DFT results

- orthorhombic InGaS3 (Cmc21, No. 36): DD-RSH-CAM with spin-orbit coupling theoretical E_gap 3.23 eV [experiment: InGaS3 (P61): band gap = 2.73 eV (imaging spectroscopic ellipsometry)]
- defect chalcopyrite ZnIn2Se4: r2SCAN, averaged at 300 K average effective mass of holes 0.67 m_e
- tetragonal NaCuTe2 (I-4m2, No. 119): r2SCAN+rVV10 V/N 26.5 Å3/atom
- monoclinic Si2B3O4N3 (Cm, No. 8), start: r²SCAN: GW (G0W0 from r2SCAN) theoretical E_gap 6.65 eV
- Li3AlF6 (R-3c): r2SCAN+rVV10 E_form -3.45 eV atom⁻¹ [experiment: Li3AlF6 (B): formation enthalpy = -3.507 eV/atom (298 K)]
- trigonal Re2Cu8Al5 (P-3m1, No. 164): r2SCAN+rVV10 net magnetization 0.00 μB per atom
- monoclinic TeCl (C2/m, No. 12): hybrid DFT (HSE06) theoretical direct band gap 1.64 eV
- hexagonal LiSrP (P63/mmc, No. 194): r2SCAN+rVV10 (remark: with a line 96% as strong at 170 cm⁻¹) wavenumber of the most intense infrared absorption band 134 cm⁻¹
- orthorhombic Ge2AsP3 (Pnma, No. 62): DFT (r2SCAN) E_form -0.01 eV atom⁻¹
- tetragonal LiNiP (P4/nmm, No. 129): DFT (r2SCAN) E_form -0.65 eV atom⁻¹
- hexagonal Hf2N2Se (P63/mmc, No. 194), temperature: 300: Boltzmann equation in r2SCAN+rVV10 lattice thermal conductivity (κxx + κyy + κzz)/3 at 300 K (r2SCAN, BTE) 18.48 W/m-K
- monoclinic NH4OF5 (C2, No. 5): DFT (r2SCAN) E_form -1.34 eV atom⁻¹
- PbSnS2 (P21/m): r2SCAN+rVV10 E_form -0.58 eV atom⁻¹
- cubic AcPt2 (Fd-3m, No. 227): DFT (r2SCAN) net magnetization 0.00 μB per atom
- monoclinic BiSn3Se4Br (Cm, No. 8): hybrid DFT (HSE06) theoretical E_gap 0.79 eV
- trigonal Al2GeSe3Br2 (P-3m1, No. 164): r2SCAN+D4 V/N 26.8 Å3/atom
- wakefieldite (YVO4), gap: G0W0: the Bethe-Salpeter equation (on r2SCAN's bands) BSE binding energy of the lowest singlet exciton 1.250 eV, splitting between the lowest singlet and the first non-dark singlet 265 meV, singlet–triplet energy gap ΔEST 414.4 meV
- rhombohedral Na6Te5 (R-3m, No. 166), gap: HSE06, wavelength: 589, thickness: 500: r2SCAN with independent particles and HSE06's gap, at long wavelengths long-wavelength refractive index (IPA) 2.97, static birefringence Δn (IPA) 2.262
- cubic Nd3InC (Pm-3m, No. 221): r2SCAN, for the best-conducting or the mean polarisation (remark: above a zero of ε1 at 0.27 eV that is too damped to count) lowest plasmon energy (best-conducting or mean polarization) 7.27 eV
- trigonal Ca2H2(CN2) (P-3m1, No. 164): r2SCAN+rVV10 crystal density 2.10 g cm⁻³, decomposition energy ΔEd (compound minus competing phases) 22 meV per atom, cohesive energy (E_coh) 4.65 eV atom⁻¹
- orthorhombic Hg2CdSnF6 (Pnnm, No. 58): DFT (r2SCAN) theoretical EP at the smallest direct gap 0.70 eV
- Sn2TeCl2 (R-3m): r2SCAN+rVV10 conduction-band density of states effective mass 0.46 m_e, m*e along the lightest axis 0.20 m_e, electron effective mass in the heaviest direction 1.46 m_e, energy separation to the next conduction band at the CBM 0.79 eV, density of states effective mass of holes mdh 0.81 m_e, mh* along the lightest direction 0.78 m_e
- triclinic Na3SrB5O10 (P-1, No. 2): DFT (r2SCAN) high-frequency dielectric constant 2.44
- rhombohedral TaNbC2 (R-3m, No. 166): anisotropic Eliashberg theory in PBEsol Tc obtained by solving the anisotropic Eliashberg equations 8.9 K
- trigonal K3Lu(PO4)2 (P-3m1, No. 164): DFT (r2SCAN) E_form -2.80 eV atom⁻¹
- rhombohedral CuVO3 (R3c, No. 161): DFT (r2SCAN) crystal density 5.45 g cm⁻³, decomposition energy ΔEd (compound minus competing phases) 62 meV per atom, cohesive energy (E_coh) 5.27 eV atom⁻¹
- monoclinic LiCl3 (C2/m, No. 12): r2SCAN+rVV10 B0 24 GPa
- cubic SrPb2O3 (P213, No. 198): DFT (r2SCAN) average effective mass of the heavier carrier 0.61 m_e
- Sr3Pt (Cmcm): DFT (r2SCAN) E_form -0.54 eV atom⁻¹
- AlN: r2SCAN+rVV10 theoretical E_gap 4.87 eV [experiment: band gap = 6.2 eV (2H, direct)]
- KGa3 (I-4m2): hybrid DFT (HSE06) theoretical E_gap 0.57 eV
- ZrPdBi (F-43m): DFT (PBEsol) V/N 22.4 Å3/atom